Computed values

crystal  space group  case  theory  result  experiment
trigonal F6Na2Th  P-31m  -  r²SCAN  lattice parameter along the a axis 5.564 angstrom; unit-cell edge length c 5.202 angstrom  -
CdZn3S2Te2  R3m  Al substituting for Zn (next to 1 S and 3 Te), 1 in 12  r²SCAN  lattice parameter along the a axis 4.160 angstrom; unit-cell edge length c 41.23 angstrom; mean dopant–neighbour distance over the 4 closest atoms 2.528 angstrom; volume change per atom 1.666 %  -
GaTaO4  I41md  -  HSE06  lattice parameter along the a axis 6.559 angstrom; unit-cell edge length c 6.046 angstrom; crystal density 8.035 g/cc; average nearest-neighbor distance 1.949 angstrom; min. internuclear distance 1.922 angstrom  -
CoPtNi$_{2}$Al$_{4}$  P4mm, #99  -  r²SCAN  lattice parameter along the a axis 2.893 angstrom; unit-cell edge length c 11.79 angstrom; crystal density 8.064 g/cc; average nearest-neighbor distance 2.497 angstrom; min. internuclear distance 2.453 angstrom  -
Zr$_{4}$Co$_{7}$Ge$_{6}$  Im$\bar{3}$m, #229  substitutional iridium on the cobalt site (Ir$_{\mathrm{Co}}$) (6-fold site), site fraction 1/14  r²SCAN  lattice parameter along the a axis 7.847 angstrom; mean dopant–neighbour distance over the 6 closest atoms 2.559 angstrom; volume change per atom 0.829 %  -
AgC$_{2}$N$_{2}$H$_{4}$S  P$\bar{1}$, #2  -  GGA-PBEsol  lattice parameter along the a axis 6.006 angstrom; unit-cell edge length b 6.282 angstrom; unit-cell edge length c 7.069 angstrom  -
In$_{3}$PAsSb  Pm, #6  substitutional cadmium on the indium site (Cd$_{\mathrm{In}}$) (site 1 of 6), 16.7% Cd-doped  r²SCAN  lattice parameter along the a axis 7.627 angstrom; unit-cell edge length b 4.328 angstrom; unit-cell edge length c 10.68 angstrom; mean dopant–neighbour distance over the 4 closest atoms 2.638 angstrom; volume change per atom -0.918 %  -
Cd$_{8}$SeTe$_{7}$  R3m, #160  substitutional chlorine on the tellurium site (Cl$_{\mathrm{Te}}$) (site 5 of 7), 14.3% Cl-doped  r²SCAN  lattice parameter along the a axis 4.610 angstrom; unit-cell edge length c 89.29 angstrom; mean dopant–neighbour distance over the 4 closest atoms 2.768 angstrom; volume change per atom -0.523 %  -
ZrTe  -  Cl substituting for Te in a sheet, 1 in 18  r²SCAN  lattice parameter along the a axis 3.771 angstrom; thickness between the outermost atoms 4.377 angstrom; mean dopant–neighbour distance over the 5 closest atoms 2.773 angstrom; change in the in-plane area per atom -0.763 %  -
In$_{7}$GaP$_{7}$As  Pm, #6  substitutional silicon on the phosphorus site (Si$_{\mathrm{P}}$) (site 5 of 7), site fraction 1/14  r²SCAN  lattice parameter along the a axis 7.222 angstrom; unit-cell edge length b 4.117 angstrom; unit-cell edge length c 13.71 angstrom; mean dopant–neighbour distance over the 4 closest atoms 2.549 angstrom; volume change per atom 0.432 %  -
H-phase Ti$_{2}$AlC  -  substitutional platinum on the titanium site (Pt$_{\mathrm{Ti}}$), 6.25% Pt-doped  r²SCAN  lattice parameter along the a axis 3.041 angstrom; unit-cell edge length c 13.69 angstrom; mean dopant–neighbour distance over the 3 closest atoms 2.257 angstrom; volume change per atom -1.105 %  -
Pd$_{2}$AuSnSb  P3m1, #156  substitutional aluminum on the tin site (Al$_{\mathrm{Sn}}$), site fraction 1/6  r²SCAN  lattice parameter along the a axis 4.460 angstrom; unit-cell edge length c 5.667 angstrom; mean dopant–neighbour distance over the 6 closest atoms 2.594 angstrom; volume change per atom -1.592 %  -
ZnTe  -  substitutional rhodium on the zinc site (Rh$_{\mathrm{Zn}}$), site fraction 1/16  GGA-PBEsol  lattice parameter along the a axis 6.058 angstrom; mean dopant–neighbour distance over the 4 closest atoms 2.587 angstrom; volume change per atom -0.362 %  -
gamma-TiAl  P4/mmm  Mg substituting for Al, 6.25% Mg  r²SCAN  lattice parameter along the a axis 2.822 angstrom; unit-cell edge length c 4.072 angstrom; mean dopant–neighbour distance over the 12 closest atoms 2.887 angstrom; volume change per atom 0.985 %  -
CuGaO2  Pna21  Zn substituting for Cu, 1 in 8  r²SCAN  lattice parameter along the a axis 5.392 angstrom; unit-cell edge length b 6.522 angstrom; unit-cell edge length c 5.378 angstrom; mean dopant–neighbour distance over the 2 closest atoms 1.989 angstrom; volume change per atom 0.447 %  -
KTlPb$_{2}$Br$_{6}$  R3, #146  substitutional chlorine on the bromine site (Cl$_{\mathrm{Br}}$) (site 1 of 2), site fraction 1/18  HSE06  lattice parameter along the a axis 8.098 angstrom; unit-cell edge length c 20.62 angstrom; mean dopant–neighbour distance over the 4 closest atoms 3.103 angstrom; volume change per atom -0.729 %  -
TiSn$_{3}$S$_{6}$Te$_{2}$  P3m1, #156  -  r²SCAN+D3(BJ)  lattice parameter along the a axis 3.694 angstrom; unit-cell edge length c 24.59 angstrom  -
AuIn$_{2}$  P31m, #157  substitutional platinum on the gold site (Pt$_{\mathrm{Au}}$) (site 1 of 2), site fraction 1/9  GGA-PBEsol  lattice parameter along the a axis 7.604 angstrom; unit-cell edge length c 3.897 angstrom; mean dopant–neighbour distance over the 9 closest atoms 2.837 angstrom; volume change per atom -1.099 %  -
La4Ni3O8  I4/mmm  In substituting for Ni (site 2 of 2), 1 in 6  r²SCAN  lattice parameter along the a axis 4.012 angstrom; unit-cell edge length c 26.17 angstrom; mean dopant–neighbour distance over the 4 closest atoms 2.164 angstrom; volume change per atom 3.607 %  -
B$_{5}$P$_{2}$AsSb$_{2}$  C2, #5  -  r²SCAN  lattice parameter along the a axis 10.86 angstrom; unit-cell edge length b 4.866 angstrom; unit-cell edge length c 7.677 angstrom  -
La3IrO7  Cmcm  -  GGA-PBEsol  lattice parameter along the a axis 11.13 angstrom; unit-cell edge length b 7.406 angstrom; unit-cell edge length c 7.566 angstrom; crystal density 7.677 g/cc; average nearest-neighbor distance 2.134 angstrom; avg. distance from Ir to its 6 NNs 1.978 angstrom  a = 11.21, b = 7.498, c = 7.611 Å (single crystal, single-crystal X-ray diffraction, on the paper's own axes)
InAl$_{2}$As$_{2}$Sb  P3m1, #156  substitutional zinc on the indium site (Zn$_{\mathrm{In}}$) (next to 1 As and 3 Sb), site fraction 1/8  r²SCAN  lattice parameter along the a axis 4.168 angstrom; unit-cell edge length c 20.95 angstrom; mean dopant–neighbour distance over the 4 closest atoms 2.537 angstrom; volume change per atom -1.545 %  -
SrPtAs  I41md  Y substituting for Sr, 1 in 10  r²SCAN  lattice parameter along the a axis 4.281 angstrom; unit-cell edge length c 14.98 angstrom; mean dopant–neighbour distance over the 12 closest atoms 3.204 angstrom; volume change per atom -1.311 %  -
Pd$_{2}$NiZn  P4/mmm, #123  -  r²SCAN  lattice parameter along the a axis 4.247 angstrom; unit-cell edge length c 2.944 angstrom  -